Simulation summary

Compound	Symmetry	Method	Average volume per atom [A^3/atom]	experimental value
BaLaNi3As3O	P4/nmm	r2SCAN	18.9	-
technetium heptafluoride	Aea2	r2SCAN+rVV10	13.1	-
Be2Sb2O5	C2/c	r2SCAN	11.8	-
ThBe2B6	Immm	r2SCAN	9.1	-
Ba2AgBi	Fm-3m	r2SCAN	37.3	-
pseudowollastonite-type barium germanate	-	r2SCAN	18.3	-
NaHg2InO4	P-3m1	r2SCAN	15.9	-
BaCdBiF	P4/nmm	r2SCAN	27.0	-
BNH	P3m1	r2SCAN+D4	5.9	-
SrPt	Cmcm	r2SCAN	26.4	-
sodium orthoantimonate	P2/c	r2SCAN	12.1	volume 12.21 Å³/atom (diffraction)
ordered InTe0.25Se0.75	P3m1	r2SCAN+rVV10	31.1	-
K4AgBr5	I4/m	r2SCAN+rVV10	32.2	-
RbGaSe2	I4/mcm	r2SCAN	28.5	-
NaNbN2	Pna21	r2SCAN	15.5	-
AGGS	I-4	r2SCAN	22.8	-